* hexagonal FeCoPt (P$\bar{6}$m2, hexagonal): SCAN+rVV10 magnetic moment 1.73 μB per atom
* Fe4Pt2Pd2Ni, (100) film, about 11 Å thick (on the ordered crystal's own axes), with Mn for the outermost Pd: PBEsol magnetic moment 1.88 μB per atom
* orthorhombic FeAl (iron monoaluminide) (Imma, orthorhombic): PBEsol magnetic moment 0.82 μB per atom
* trigonal Cu$_{9}$CoSb$_{2}$ (P$\bar{3}$m1, trigonal): r2SCAN magnetic moment 0.18 μB per atom
* UV2O6 (P-31m): HSE06 magnetic moment 0.44 μB per atom
* hexagonal Y$_{2}$RuFe$_{3}$ (P6$_{3}$/mmc, hexagonal): HSE06 magnetic moment 1.18 μB per atom
* monoclinic CsCaMnCl$_{6}$ (C2, monoclinic), (100) surface, 6.9 Å thick: HSE12 magnetic moment 0.44 μB per atom
* cubic Hf$_{2}$FeCu (Fm$\bar{3}$m, cubic), (110) surface, 6.7 Å thick: PBEsol magnetic moment 0.00 μB per atom
* trigonal TiMn$_{2}$O$_{6}$ (P$\bar{3}$1m, trigonal): EV93 (remark: not the ground state) magnetic moment 0.67 μB per atom
* hexagonal FeNi$_{2}$ (P$\bar{6}$2m, hexagonal): PBEsol magnetic moment 1.28 μB per atom [measured: FeNi2 (alloy, Fm-3m): saturation moment per atom 1.444 μB (2 K, SQUID)]
* orthorhombic Mg$_{3}$Gd$_{2}$Ni$_{2}$ (Cmmm, orthorhombic): r2SCAN magnetic moment 2.10 μB per atom
* trigonal Rh$_{7}$Co$_{2}$ (P$\bar{3}$1m, trigonal), (0001) surface, 12.8 Å thick: HSE06 (remark: not the ground state) magnetic moment 0.82 μB per atom
* fluorite-type samarium dihydride, (111) surface, 9.4 Å thick: PBEsol magnetic moment 1.97 μB per atom
* tetragonal Fe$_{4}$Pd$_{5}$ (I4/mmm, tetragonal): HSE12 magnetic moment 1.71 μB per atom
* MnCo2Ni5 (Fmm2): PBEsol magnetic moment 1.22 μB per atom
* orthorhombic TiTaCo$_{6}$ (Pmm2, orthorhombic): r2SCAN (remark: doubtful) magnetic moment 0.87 μB per atom
* monoclinic RuCo$_{2}$Ni$_{2}$ (C2/m, monoclinic), (001) surface, 10.6 Å thick: HSE06 magnetic moment 1.45 μB per atom
* VSn2 (P6222), (0001) surface, 9.7 Å film: r2SCAN magnetic moment 0.80 μB per atom
* paramontroseite vanadium dioxide, (100) surface, 18.5 Å thick: r2SCAN+rVV10 magnetic moment 0.33 μB per atom
* cubic IrCoGe$_{2}$ (Fm$\bar{3}$m, cubic), (110) surface, 8.5 Å thick: HSE06 magnetic moment 0.44 μB per atom
* Fe$_{3}$Co$_{4}$, (001) thin film, ~10 Å slab cut parallel to {100} of the cubic parent structure, with Mn occupying the outermost Co sites: HISS magnetic moment 2.99 μB per atom
* monoclinic NiPSe$_{3}$ (nickel phosphorus triselenide) (C2/m, monoclinic): r2SCAN (remark: not the ground state) magnetic moment 0.40 μB per atom
* cubic FeIrMnGa (F$\bar{4}$3m, cubic): OFR2 magnetic moment 1.53 μB per atom
* triclinic Mg$_{2}$CuAs$_{2}$O$_{8}$ (P$\bar{1}$, triclinic): r2SCAN magnetic moment 0.08 μB per atom
* tetragonal Co$_{2}$NiCu (I$\bar{4}$m2, tetragonal), (100) surface, 3.5 Å thick: HSE06 magnetic moment 1.25 μB per atom
* tetragonal Cs$_{2}$IrFCl$_{5}$ (I4mm, tetragonal): PBEsol magnetic moment 0.11 μB per atom
* Mn7CrCo4Ge4 (P-43m): PBEsol (remark: doubtful) magnetic moment 0.69 μB per atom
* tetragonal CeTeCl (P4/nmm, tetragonal): GAM magnetic moment 0.33 μB per atom
* Ir2CoAl, (11-20) film, about 8 Å thick: LDA magnetic moment 0.27 μB per atom
* monoclinic Co$_{2}$Pt$_{2}$NiAl (C2/m, monoclinic), (010) surface, 3.7 Å thick: HSE06 (remark: doubtful: the cells may be in different spin or electronic states, so their differences needn't come from the stated change) magnetic moment 0.89 μB per atom
* Cu2Ge3O8 (C2/m), (100) surface, 9.6 Å film: r2SCAN+D3(BJ)-ATM (remark: not the ground state) magnetic moment 0.15 μB per atom
* trigonal TaTi$_{3}$Pt$_{2}$Al$_{6}$ (P3m1, trigonal): PBEsol+SOC magnetic moment 0.09 μB per atom